First-principles data

[GW (G₀W₀@PBE)] 2H-tin disulfide [No. 164], -0.75% uniaxial deformation along [11̄00] (remark: doubtful: the step to a band edge, which was taken from another method's bands, may not hold here): calculated band gap = 1.93 eV; vs expt.: unstrained SnS2 (P-3m1): band gap 2.17 eV
[LDA (VWN)] LiZnP [F-43m]: calculated band gap = 1.15 eV; vs expt.: band gap 2.04 eV (optical measurement at room temperature)
[WC] 2H-silicon carbide, uniaxial [0001] strain of +2.4%, laterally clamped: calculated band gap = 2.04 eV; vs expt.: unstrained SiC (2H, P63mc): band gap 3.2 eV
[PBEsol+SOC] TiB2 [P6/mmm], on the lattice of ZrB2: calculated band gap = 0.00 eV; vs expt.: unstrained TiB2 (P6/mmm): band gap 0 eV (a metal, no gap)
[DFT-HSE06] KH (potassium hydride) [No. 225]: calculated band gap = 4.25 eV
[revPBE+D3(BJ)] rock-salt strontium telluride [No. 225]: calculated band gap = 1.80 eV; vs expt.: smallest direct gap 3.6 eV (optical spectroscopy)
[DFT-PBEsol] RuTaGe [No. 129]: calculated band gap = 0.00 eV
[PBE0] tetragonal Cu₂BaS₂, (001) in-plane biaxial strain of -1.5%: calculated band gap = 2.03 eV; vs expt.: unstrained Cu2BaS2 (α, Pnma): band gap 2.3 eV
[TPSS] Be₂MgN₂ [No. 164], +0.5% uniaxial deformation along [0001]: calculated band gap = 4.06 eV
[DFT-HSE06] wurtzite mercury telluride: calculated band gap = 0.00 eV; vs expt.: HgTe (phase not stated): band gap 0.0 eV (zero-gap material)
[PBE0@PBE] cubic perovskite cesium cadmium bromide: calculated band gap = 2.46 eV; vs expt.: CsCdBr3 (P63/mmc): optical gap 4.1 eV (experimental value quoted from earlier work)
[GW (G₀W₀@PBE)] Al₂InP₂As [No. 119]: calculated band gap = 2.14 eV